r2SCAN+SOC predicts that Mg2Cu2BiSb [P-4m2] has a near-Fermi-level density of states (DOS, window half-width ≈ 0.4 eV) of 0.131 states/eV per atom.

r2SCAN+D3(BJ) gives Nb16CuPt [Cmmm] (ε_biax = +2.4% in the (010) plane) a calculated E_gap of 0.00 eV.

PBEsol predicts that NiWO4 [P2/c] has a volume of 10.4 A^3/atom. Experiment gives NiWO4 (P2/c) a volume of 10.65 Å³/atom (diffraction).

TASK predicts that UO2H2 [R-3m] (remark: doubtful) has a hole effective mass m_h* harmonically averaged over directions of 0.774 m_0.

PBEsol predicts that CrRh12Zn3 [P4/mmm] has a calculated E_gap of 0.00 eV.

EAM (force field) gives W3Mo4 [Fmm2] (-0.8% uniaxial strain along [001]) a volume of 15.7 A^3/atom.

HSE06 gives IrIn2BiO8 [Cmmm] (+0.8% biaxial strain in the (001) plane) a maximum spin magnetic moment on a single atom of 1.215 μ_B.

PET-OMat-S (machine-learned potential) predicts that Pd7Al3 [C2/m] has a volume of 14.8 A^3/atom.